Calculated properties

[PBEsol] MnP-type PtGe, (101) surface plane: work function = 4.95 eV
[r²SCAN+U] MnO [I-4m2, tetragonal]: volume = 13.2 Å³/atom; vs experimental value: MnO (Fm-3m): volume = 10.99 Å³/atom (diffraction)
[r2SCAN] Cu3VO6 [P-1]: density = 5.02 g/cm³, energy above competing phases = 33 meV/atom, cohesive energy = 4.66 eV/atom
[r2SCAN] TiMnGe2 [Pbam, orthorhombic]: shear modulus = 80 GPa, Young's modulus = 194 GPa
[DFT (HSE06)] FeV(BO3)2 [P2_1/c, monoclinic]: band gap of the HSE06 run from which G0W0 starts = 2.55 eV
[r2SCAN] MgSe [I4/mcm, tetragonal]: net magnetic moment = 0.00 μB/atom
[r²SCAN+U] Y3MnO6 [Cmc2_1, orthorhombic]: density = 5.20 g/cm³, energy above competing phases = 102 meV/atom
[r²SCAN+rVV10] ScVMoO7 [P2_1/c, monoclinic]: density = 3.32 g/cm³, cohesive energy = 6.23 eV/atom
[r²SCAN+U] Mg2FeScMo2O8 [Pmma, orthorhombic]: shear modulus = 66 GPa, Young's modulus = 175 GPa
[r2SCAN] Co2GeSi [P2_1, monoclinic]: density = 8.06 g/cm³, energy above competing phases = 70 meV/atom, cohesive energy = 4.72 eV/atom, states at Fermi level = 0.19 per eV per atom
[r2SCAN] ZnGeO2 [Pna21]: theoretical band gap = 2.43 eV
[r2SCAN] Y4MnN5 [C2/m, monoclinic]: formation energy = -1.68 eV/atom
[r2SCAN] NiPd3S [R-3c], (11-20) surface, no spin (remark: perhaps lowered by a distortion): surface energy = 1.18 J/m2
[r2SCAN] TiVAl4 [P4/nmm]: density = 3.82 g/cm³, cohesive energy = 4.29 eV/atom, states at Fermi level = 0.50 per eV per atom
[HSE06] Li2B3ON3 [Pmm2]: theoretical least direct gap = 2.50 eV
[r2SCAN] YMn2Co3 [P6/mmm, hexagonal]: net magnetic moment = 1.84 μB/atom